Computed values

When the (110) face of scandium chromium oxide (ScCrO<sub>4</sub>) [I4<sub>1</sub>/amd, no. 141] (film 7.2 angstroms in thickness) is calculated with HSE06 hybrid DFT, the maximum site-projected spin moment is 1.602 μ_B.

When Sb2VO5 [P-1] is calculated with OFR2, the maximum site-projected spin moment is 0.936 μ_B.

We ran DFT (PBEsol) on the (100) face of neptunium nickel germanide (NpNi<sub>2</sub>Ge<sub>2</sub>) [I4/mmm, no. 139] (film 4.0 angstroms in thickness) (remark: not the ground state; doubtful) and found that its maximum site-projected spin moment is 3.467 μ_B.

We ran vdW-DF-cx on double perovskite Ca<sub>2</sub>NiWO<sub>6</sub> and found that its maximum site-projected spin moment is 1.558 μ_B. Experimentally, Ca2NiWO6 (P21/c) has an ordered moment of 1.94 μB (for Ni, at 10 K, by neutron diffraction, on a powder).

When a two-dimensional (2D) nanosheet of ordered UO<sub>2</sub>Br<sub>0.5</sub>Cl<sub>0.5</sub> is calculated with DFT (PBEsol), the maximum site-projected spin moment is 0.841 μ_B and the mixing energy relative to isostructural UO<sub>2</sub>Br and UO<sub>2</sub>Cl sheets is 0.103 meV per atom.

We ran HSE06 hybrid DFT on the (11-20) face of lanthanum cobalt rhodium oxide (La<sub>2</sub>CoRhO<sub>6</sub>) [R-3, no. 148] (film 5.6 angstroms in thickness) and found that its maximum site-projected spin moment is 1.831 μ_B.

When the (100) face of yttrium molybdenum oxide (YMoO<sub>3</sub>) [Pnma, no. 62] (film 11.8 angstroms in thickness) is calculated with HSE12s (remark: not the ground state), the maximum site-projected spin moment is 1.945 μ_B.

When a substitutional zinc impurity at the aluminum site (site 1 of 2) in yttrium scandium aluminum nitride (YScAlN<sub>3</sub>) [P3m1, no. 156] (1 of 8 replaced) is calculated with MS0, the maximum site-projected spin moment is 0.083 μ_B.

When UPd2S4 [C2/c] is calculated with LDA+U, the maximum site-projected spin moment is 1.887 μ_B.

When the (11-20) surface of CrWN2 [R3m] (4.3 Å film) is calculated with r2SCAN meta-GGA (remark: not the ground state; doubtful), the maximum site-projected spin moment is 2.973 μ_B.

We ran AM05 on La3CoGaS7 [P63] (remark: doubtful: the moment doesn't fit the electron count, so bands are partly filled on this k-mesh) and found that its maximum site-projected spin moment is 2.199 μ_B.

We ran DFT-LDA on C substituting for N in Na5MoNO4 [Cmcm] (1 in 4) (remark: doubtful: differences from other cells or methods may come from unequal k-meshes, smearings or other settings) and found that its maximum site-projected spin moment is 0.620 μ_B.